Simulation summary

compound  symmetry  measured  functional  result
AgTeO3  P21/m  -  r2SCAN+rVV10  incompressibility 90 GPa
hexagonal VOs₃  P6₃/mmc  -  GGA-PBE  incompressibility 340 GPa
tetragonal TiTa₃Ir₄  P4/mmm  -  GGA-PBE  calculated bandgap energy 0.0 eV
vacancy-ordered double perovskite Rb2PtBr6  Fm-3m  -  an optimally tuned hybrid (PBE-based, with a spin-orbit correction)  calculated lowest direct band gap minus fundamental band gap from the optimally tuned hybrid 0.11 eV
cubic Cs₂AuAs  Fm3̄m  -  GGA-PBE  site magnetic moment (max.) 1.47 μ_B; saturation magnetization 0.14 T; absolute value of the spin polarization at EF 100 %; energy gain of the FM state over the most stable alternative spin configuration 23 meV per magnetic atom
alpha-PbO₂  -  volume = 13.49 Å³/atom (diffraction)  GGA-PBE  V/N 14 A^3/atom
tetragonal KVMoF₆  P4₂/mmc  -  r2SCAN+U  total magnetic moment per atom 0.0 Bohr magnetons per atom
VO2  Pca21  -  r2SCAN+U  site magnetic moment (max.) 0.84 μ_B; saturation magnetization 0.40 T; energy gain of the FM state over the most stable alternative spin configuration 20.2 meV per magnetic atom